Computed values

CdGa₄As₄S (112̄0) surface (R3m, no. 160) | r2SCAN meta-GGA | surface energy: 0.65 J/m²
MnFeGa2 (I4/mmm) | r2SCAN meta-GGA | bulk modulus: 121 GPa
C15 TaV2 (Fd-3m) | r2SCAN meta-GGA | bulk modulus: 208 GPa [expt.: bulk modulus = 194 GPa (C15, 298 K)]
In2Te2S (Imm2) | AMSET without the carriers' screening of phonons (r2SCAN's bands fitted to HSE06's, with spin-orbit coupling) | share of polar phonons in the pure crystal's scattering of electrons at 600 K: 95 % | ratio of the best axis's peak power factor with electrons at 600 K by AMSET to the worst axis's at that doping: 3.7 | peak power factor with electrons at 600 K by AMSET along the best axis: 28.4 μW/(cm K²) | conductivity with 10¹⁹ electrons per cm³ at 600 K by AMSET: 116 S/cm | mobility with 10¹⁹ electrons per cm³ at 600 K by AMSET: 72 cm²/(V s)
AgO (silver(I,III) oxide) (P2₁/c, no. 14) | HSE06 hybrid DFT | net moment: 0.00 μB per atom
Sc₅Ge₄ (Cmce, no. 64) | r2SCAN meta-GGA | net moment: 0.00 μB per atom
delafossite silver ferrite (R3̄m, no. 166) | r2SCAN+U+rVV10 | volume: 12.3 Å³ per atom [expt.: volume = 12.39 Å³/atom (diffraction)]
Ti₃In₂N (P4₁32, no. 213) | r2SCAN meta-GGA | energy of formation: -0.69 eV per atom
ZrTi₂Ni (041) surface (Cmcm, no. 63), without spin polarization | r2SCAN meta-GGA | surface energy: 2.15 J/m²
Sr2AuTaO6 (P21/m), (001) surface | r2SCAN meta-GGA (remark: may be polar) | surface energy: 0.96 J/m²
Rb2Ti2O5 (C2/m) | HSE06 hybrid DFT | calculated band gap: 5.26 eV
6H-BTO | r2SCANh | calculated least direct gap: 3.09 eV | calculated band gap with spin-orbit coupling: 3.09 eV | density: 5.91 g/cm³ | energy above competing phases: 7 meV/atom [expt.: density = 5.806 g/cm³ (hexagonal); BaTiO3 (perovskite, P4mm): band gap = 3.3 eV (approximate); BaTiO3 (tetragonal, P4mm): smallest direct gap = 3.13 eV (single crystal, 298 K, from k^2 extrapolation, optical absorption edge)]